First-principles data

Within DFT (r2SCAN), BaRhAsF [P4/nmm] is found to have a formation energy of -2.16 eV/atom.
YNi2Al3 [P6/mmm] was studied in DFT (r2SCAN), where its formation energy equals -0.66 eV/atom.
Ba8RhAg2Au [P2/m] was studied in DFT (r2SCAN), where its formation energy equals -0.29 eV/atom.
Hf2FePd [P4/mmm] was studied in DFT (r2SCAN), where its formation energy equals -0.41 eV/atom.
Within r2SCAN+rVV10, La2YSe3 [Fddd] is found to have a formation energy of -2.19 eV/atom.
Ca4GaP [P4/mmm] was studied in DFT (r2SCAN), where its formation energy equals -0.73 eV/atom.
Within DFT (r2SCAN), PbPdNpO6 [P-31c] is found to have a formation energy of -1.78 eV/atom.
Within DFT (r2SCAN), TiCo3Ga2 [P-3m1] is found to have a formation energy of -0.39 eV/atom.
Within DFT (r2SCAN), K3TbGe3O8(OH)2 [Pnma] is found to have a formation energy of -2.10 eV/atom.
Within r2SCAN+U, Bi3Mn2Sb3O14 [R-3m] is found to have a formation energy of -1.70 eV/atom.
Within DFT (r2SCAN), AgCuInCl6 [C2] is found to have a formation energy of -0.99 eV/atom.
Within DFT (r2SCAN), PaON [Pnma] is found to have a formation energy of -3.02 eV/atom.
Nb3O7F [Cmmm] was studied in DFT (r2SCAN), where its formation energy equals -2.89 eV/atom.
Within DFT (r2SCAN), Li3AuO2 [P42/mnm] is found to have a formation energy of -1.53 eV/atom.
RbPtWO6 [Imma] was studied in DFT (r2SCAN), where its formation energy equals -1.59 eV/atom.
Within r2SCAN+rVV10, CuMo6Te6 [C2] is found to have a formation energy of -0.24 eV/atom.
Within DFT (r2SCAN), V2Mo13 [P-1] is found to have a formation energy of -0.06 eV/atom.
Within DFT (r2SCAN), Gd2Pd2O7 pyrochlore is found to have a formation energy of -2.08 eV/atom.
Within DFT (r2SCAN), ordered LiMg0.5Hg1.5 [P4/mmm] is found to have a formation energy of -0.34 eV/atom.
ScNi7 [Fm-3m] was studied in DFT (r2SCAN), where its formation energy equals -0.10 eV/atom.
AgTe2 [P6_3/mmc] was studied in r2SCAN+rVV10, where its formation energy equals 0.01 eV/atom.
Within r2SCAN+rVV10, cesium hexachloroplutonate(IV) (Cs2PuCl6) [Fm-3m] is found to have a formation energy of -2.33 eV/atom. Experimentally, Cs2PuCl6 (P-3m1) has a formation enthalpy of -1982 kJ/mol (298.15 K, selected value of the NEA critical review).
Li2TlAlSe4 [I-4] was studied in r2SCAN+rVV10, where its formation energy equals -0.98 eV/atom.
KGeAsTe3 [P2_1/m] was studied in r2SCAN+rVV10, where its formation energy equals -0.36 eV/atom.